Calculated properties

r²SCAN predicts that SrCa3Au2P2 (strontium calcium gold phosphide) (Cm) has an enthalpy of formation of -1.0 eV per atom.

PET-OMat-S (machine-learned potential) gives Hf substituting for Ti (HfTi) (site 2 of 2) in Ti3NbGe8 (titanium niobium germanide) (C222) (1 out of 6) a substitutional energy of 0.0 eV.

GGA-PBEsol gives the (100) surface of TbNi2B2C (I4/mmm) (5.2 Å film) a work function Φ of 4.1 eV.

r2SCAN+SOC gives Ru substituting for Ir in IrSb (P63/mmc) (1 in 24) (remark: doubtful: it includes the strain energy of another functional's geometry) a substitutional energy of 0.2 eV.

r²SCAN predicts that the V-W-Fe-Ga compound VW2Fe4Ga (Pmmm) (remark: doubtful) has an enthalpy of formation of 0.1 eV per atom.

rSCAN gives δ-WN a D(E) averaged from about 0.4 eV below to about 0.4 eV above E_F of 0.523 states/eV per atom.

TASK gives S substituting for O (3-fold site) in Bi12SnO20 (I23) (1 in 20) a calculated largest gap near E_F of 3.426 eV and a calculated E_LUMO − E_HOMO of 3.426 eV. As measured, undoped Bi12SnO20 (I23) has a band gap of 2.86 eV (powder, 295 K, diffuse reflectance).

GAM predicts that the (11-20) facet of Ca-Ag-Zn-Ga compound Ca4Ag2ZnGa (R-3m) (7.7 Å thick film) has a calculated energy gap of 0.0 eV.

r²SCAN predicts that the (11-20) facet of Zr3N4 (zirconium nitride) (R-3m) (3.4 Å thick film) has an electron affinity (EA) of 2.8 eV.

r²SCAN predicts that Ba substituting for La (BaLa) in TiNiSi-type LaPdSn (1 out of 8) has a D(E) averaged from about 0.4 eV below to about 0.4 eV above E_F of 0.659 states/eV per atom.

GGA-PBEsol predicts that the La-Ir-Hg compound La2Ir3Hg (R-3m) has an enthalpy of formation of -0.5 eV per atom.

r²SCAN gives the (1 0 0) facet of Hg3Zn2Te5 (mercury zinc telluride) (I-4m2) (4.5 Å thick film) a surface energy σ of 0.2 J m⁻².

MS-B86bl gives Pt substituting for V in α-Sr2VO4 (I4/mmm) (1 in 5) (remark: doubtful: it includes the strain energy of another functional's geometry) a substitutional energy of 6.1 eV.

GGA-PBEsol gives Ir2O2F3 (C2/c) a D(E) averaged from about 0.4 eV below to about 0.4 eV above E_F of 0.414 states/eV per atom, a Voigt–Reuss–Hill shear modulus of 54.03 GPa, an E_Hill of 144.0 GPa, a Poisson's ratio from the Hill-averaged bulk and shear moduli of 0.333, a v_L (polycrystal) of 4.642 km s⁻¹ and a polycrystalline shear wave velocity of 2.324 km s⁻¹.

GGA-PBEsol gives the (11-20) facet of CsIF6 (R-3) (16.2 Å thick film) a surface energy σ of 0.0 J m⁻².

r2SCAN+rVV10 gives a neutral Cl antisite on the Au site (ClAu) in AuOCl (R-3) (36-atom cell, chemical potentials of the pure elements) (remark: doubtful: it includes the strain energy of another functional's geometry) an energy of formation of 2.3 eV.

GGA-PBEsol predicts that Sc8Te3Se9 (C2) has a formation energy referenced to the Fddd phases of Sc2Te3 and Sc2Se3 of 14.78 meV per atom.

r²SCAN predicts that the (11-20) facet of Nb-Mo compound Nb2Mo3 (R-3m) (9.0 Å thick film) has a work function Φ of 4.4 eV.

r²SCAN gives a neutral Y monovacancy (VY) in Mg-La-Y compound MgLa2Y (C2/m) (32-atom cell, chemical potentials of the pure elements) an energy of formation of 1.6 eV.

r2SCAN+rVV10 predicts that a neutral Ni-on-Cu antisite in HfNiCuIn (P-3m1) (32-atom cell, from the pure elements) has an energy of formation of -0.4 eV.

r2SCAN+D3(BJ)-ATM predicts that Se substituting for I (site 1 of 2) in CsRb2YI6 (R3) (1 in 18) (remark: doubtful: it includes the strain energy of another functional's geometry) has a substitutional energy of 2.0 eV.

GGA-PBEsol predicts that Ta substituting for Nb in Nb2Mn3Ge (R-3m) (6.25% Ta) has a D(E) averaged from about 0.4 eV below to about 0.4 eV above E_F of 1.044 states/eV per atom, a DOS spin polarization near E_F of 43.78 %, a net μ_spin per cell of 23.62 μB and a highest spin magnetic moment among all atomic sites of 1.115 μB.

HSE06 predicts that a neutral Sc monovacancy (VSc) (next to 10 Sc and 2 Y) in Y-Sc compound YSc7 (Fm-3m) (32-atom supercell) has a D(E) averaged from about 0.4 eV below to about 0.4 eV above E_F of 1.436 states/eV per atom.

r2SCAN+SOC gives TiNb2Ge6 (titanium niobium germanide) (C222) an enthalpy of formation of -0.4 eV per atom.

r²SCAN gives the (1 1 0) facet of Zr-Ti-Fe compound ZrTiFe2 (P4/mmm) (4.3 Å thick film) (remark: doubtful) a work function Φ of 3.8 eV.

OFR2 predicts that C substituting for N (CN) in γ′-Fe3PtN (12.5% C doping) has a D(E) averaged from about 0.4 eV below to about 0.4 eV above E_F of 0.816 states/eV per atom, a DOS spin polarization near E_F of -60.89 %, a net μ_spin per cell of 65.27 μB and a highest spin magnetic moment among all atomic sites of 2.602 μB.

LDA predicts that Y6SiSe3S2 (C2/m) (remark: doubtful: it includes the strain energy of another functional's geometry) has an enthalpy of formation of -2.0 eV per atom.

GGA-PBEsol gives Y8ZnTe4Se3 (R-3m) a D(E) averaged from about 0.4 eV below to about 0.4 eV above E_F of 0.461 states/eV per atom.

r2SCANh gives Ga4Al4P5As3 (Pmm2) a calculated largest gap near E_F of 2.212 eV and a calculated E_LUMO − E_HOMO of 2.212 eV.

r²SCAN gives Ca substituting for Ag (CaAg) in LaAgOSe (P4/nmm) (1 out of 8) an a-axis length of 4.155 Å, a length of lattice vector c of 9.576 Å, an average of the 8 shortest interatomic distances from the doping site of 2.941 Å and a volume change per atom of 2.979 %.

r2SCAN+rVV10 gives Ge substituting for Ga (GeGa) in AuGa2Se4 (gold gallium selenide) (P-42m) (1 out of 8) a D(E) averaged from about 0.4 eV below to about 0.4 eV above E_F of 0.411 states/eV per atom.

LDA gives As substituting for O (AsO) (site 1 of 3) in NaH3N2C2O3 (P21/m) (1 out of 12) (remark: doubtful: it includes the strain energy of another functional's geometry) a substitutional energy of 4.8 eV.